Computed values

Within revPBE, thallium iodide (TlI) (space group Fm-3m) is found to have a cell volume per atom of 48.8 A^3/atom. Measurements on TlI (Pm-3m) find a volume of 36.99 Å³/atom (diffraction).

Within PBE+D3(BJ), zinc-blende ZnSe (space group F-43m) is found to have a cell volume per atom of 22.6 A^3/atom. In experiments on it, the volume is 22.76 Å³/atom (diffraction).

Within PBE, potassium silver antimonide (K2AgSb) (space group Cmcm) is found to have a cell volume per atom of 35.3 A^3/atom. In experiments on K2AgSb (C2221), the volume is 33.97 Å³/atom (diffraction).

CuZn2GaS4 (space group I-42m) was studied in PBEsol, where its cell volume per atom equals 18.8 A^3/atom. In the lab, it shows a volume of 19.03 Å³/atom (299 K, diffraction).

Within r²SCAN, WC-type NbN is found to have a cell volume per atom of 10.9 A^3/atom. Experimentally, it has a volume of 10.44 Å³/atom (diffraction).

Within r²SCAN, lead aluminum tin oxide (PbAl2SnO6) (space group R3) is found to have a cell volume per atom of 10.9 A^3/atom.

AlGaPAs (space group I212121) was studied in PBE, where its cell volume per atom equals 22.2 A^3/atom.

indium gallium nitride (In3GaN4) (space group Cm) was studied in GFN1-xTB (tight binding), where its cell volume per atom equals 16.1 A^3/atom.

WVO4 (space group Cmmm) was studied in PBEsol (remark: not the ground state), where its cell volume per atom equals 10.4 A^3/atom.

Cs3RbCl4 (space group Im-3m) was studied in MACE-MPA-0 (machine-learned potential), where its cell volume per atom equals 35.9 A^3/atom.

Within SevenNet-l3i5 (machine-learned potential), lanarkite (Pb2SO5) is found to have a cell volume per atom of 16.5 A^3/atom. Experimentally, it has a volume of 15.39 Å³/atom (diffraction).

Ni4P2SbAsS4 (space group P1) was studied in PBE, where its cell volume per atom equals 15.5 A^3/atom.

WMoGeSi3 (space group Amm2) was studied in PET-MAD-S 1.6 (machine-learned potential), where its cell volume per atom equals 13.7 A^3/atom.

PtNiAl2 (space group Pmmm) was studied in PBE, where its cell volume per atom equals 13.4 A^3/atom.

Within SevenNet-0 (machine-learned potential), the Al-In compound AlIn3 (space group Pm-3m) is found to have a cell volume per atom of 25.1 A^3/atom.

Within PBEsol, scandium vanadium silicide (ScVSi2) (space group Pmc21) is found to have a cell volume per atom of 14.9 A^3/atom.

Within MACE-MPA-0 (machine-learned potential), α-quartz SiO2 (space group P3221) is found to have a cell volume per atom of 13.4 A^3/atom. In the lab, it shows a volume of 12.54 Å³/atom (diffraction).

Within PBEsol, Zr2CS MAX phase is found to have a cell volume per atom of 15.0 A^3/atom. Measurements on Zr2CS (P63/mmc) find a volume of 15.12 Å³/atom (diffraction).

GeCSi10 (space group Cm) was studied in LDA, where its cell volume per atom equals 18.0 A^3/atom.

Within PET-OMAD-S (machine-learned potential), HfNbN2 (space group P-6m2) is found to have a cell volume per atom of 10.9 A^3/atom.

Within PET-MAD-S 1.6 (machine-learned potential), the Li-Mg-Tl compound Li2MgTl (space group Fm-3m) is found to have a cell volume per atom of 18.7 A^3/atom. Experimentally, it has a volume of 19.68 Å³/atom (diffraction).

In3GaN2As2 (space group Pm) was studied in PBE, where its cell volume per atom equals 20.2 A^3/atom.

CdHgS2 (space group R3m) was studied in PBE, where its cell volume per atom equals 26.5 A^3/atom.

Within PBEsol, Hf2TaNbWC5 (space group Cm) is found to have a cell volume per atom of 11.2 A^3/atom.

cubic SrF2 (space group Fm-3m) was studied in SevenNet-0 (machine-learned potential), where its cell volume per atom equals 16.8 A^3/atom. When it is measured, the volume is 15.54 Å³/atom (diffraction).

Within PET-OMAD-S (machine-learned potential), the Ca-Cd-Zn compound CaCdZn (space group Ima2) is found to have a cell volume per atom of 22.7 A^3/atom.

Within MACE-MPA-0 (machine-learned potential), TiSi2-type TiGe2 is found to have a cell volume per atom of 16.0 A^3/atom. In the lab, TiGe2 (Fddd) shows a volume of 15.97 Å³/atom (diffraction).

magnesium beryllium cadmium telluride (Mg2BeCd2Te5) (space group R3m) was studied in PET-OMat-S (machine-learned potential), where its cell volume per atom equals 32.8 A^3/atom.

Within MACE-MPA-0 (machine-learned potential), dysprosium niobium oxide (DyNbO4) (space group P2/c) is found to have a cell volume per atom of 12.6 A^3/atom.

Al4Sb3P (space group P-43m) was studied in PBEsol, where its cell volume per atom equals 26.8 A^3/atom.

the Hf-Zr-Al-Ga compound Hf8Zr4AlGa3 (space group Fmm2) was studied in LDA, where its cell volume per atom equals 19.4 A^3/atom.

Within MACE-MPA-0 (machine-learned potential), CsRbSnI6 (space group F-43m) is found to have a cell volume per atom of 47.3 A^3/atom.